Th2N2ClF [No. 129]
functional: r²SCAN+rVV10
average volume per atom: 18 A^3/atom

AgI2 [C2/m]
functional: r²SCAN+rVV10
average volume per atom: 36 A^3/atom

Cs4O [No. 217]
functional: DFT-r2SCAN
average volume per atom: 84 A^3/atom

Sc3Be3SiAs [No. 160]
functional: r²SCAN+rVV10
average volume per atom: 16 A^3/atom

BaLa2ZnO5 [No. 140]
functional: DFT-PBEsol
average volume per atom: 15 A^3/atom
experiment: volume 15.38 Å³/atom (diffraction)

CaIn7Sn [P3m1]
functional: DFT-r2SCAN
average volume per atom: 27 A^3/atom

NbSbO4 [No. 33]
functional: DFT-r2SCAN
average volume per atom: 14 A^3/atom
experiment: volume 13.47 Å³/atom (diffraction)

Pt5Hg4 [No. 139]
functional: DFT-r2SCAN
average volume per atom: 17 A^3/atom

Li3Sc3Ge2As [No. 189]
functional: DFT-PBEsol
average volume per atom: 17 A^3/atom

O3-NaTiO2
functional: DFT-r2SCAN
average volume per atom: 11 A^3/atom

PtAlSi [No. 216]
functional: DFT-r2SCAN
average volume per atom: 16 A^3/atom

CaZnSn2O6 [R3]
functional: DFT-r2SCAN
average volume per atom: 12 A^3/atom

ordered CaGa0.5Al0.5Si [No. 44]
functional: r²SCAN+rVV10
average volume per atom: 21 A^3/atom

AgAuSb2 [P-3m1]
functional: DFT-r2SCAN
average volume per atom: 24 A^3/atom

CsNaBaH4 [No. 107]
functional: DFT-r2SCAN
average volume per atom: 20 A^3/atom

SrMnAsF [No. 129]
functional: DFT-r2SCAN
average volume per atom: 19 A^3/atom

LiRhF4 [No. 13]
functional: DFT-r2SCAN
average volume per atom: 11 A^3/atom

CuCr2O4 [No. 141]
functional: r²SCAN+U
average volume per atom: 10 A^3/atom
experiment: volume 10.10 Å³/atom (293 K, diffraction)

LiAlSnTe4 [No. 82]
functional: r²SCAN+rVV10
average volume per atom: 33 A^3/atom

NaF [No. 63]
functional: r²SCAN+rVV10
average volume per atom: 14 A^3/atom
experiment: NaF (Fm-3m): volume 12.44 Å³/atom (303 K, diffraction)

BaSr2Ti2O7 [No. 139]
functional: DFT-r2SCAN
average volume per atom: 13 A^3/atom

M-type LuTaO4 [C2/c]
functional: r²SCAN+rVV10
average volume per atom: 12 A^3/atom
experiment: LuTaO4 (P2/c): volume 11.92 Å³/atom (diffraction)

KHgF3 [No. 161]
functional: optB86b-vdW
average volume per atom: 18 A^3/atom
experiment: KHgF3 (Cmmm): volume 17.15 Å³/atom (diffraction)

TiSi3S8 [No. 81]
functional: vdW-DF-cx
average volume per atom: 22 A^3/atom

Li2Si5O11 [Aem2]
functional: r²SCAN+rVV10
average volume per atom: 12 A^3/atom

CsBr3 [No. 166]
functional: DFT-r2SCAN
average volume per atom: 38 A^3/atom

Ca2AgCl5 [No. 8]
functional: r²SCAN+rVV10
average volume per atom: 26 A^3/atom

2H-WS2 [P63/mmc]
functional: rev-vdW-DF2
average volume per atom: 18 A^3/atom
experiment: volume 17.68 Å³/atom (diffraction)

Sc4Zr4Pt7Cu [No. 123]
functional: DFT-PBEsol
average volume per atom: 18 A^3/atom

Au4Cd [No. 87]
functional: DFT-r2SCAN
average volume per atom: 18 A^3/atom

LaOS [No. 12]
functional: DFT-r2SCAN
average volume per atom: 21 A^3/atom
experiment: LaOS (Cmce): volume 19.43 Å³/atom (diffraction)

Li5Ir2AlSi2 [No. 166]
functional: DFT-PBE
average volume per atom: 14 A^3/atom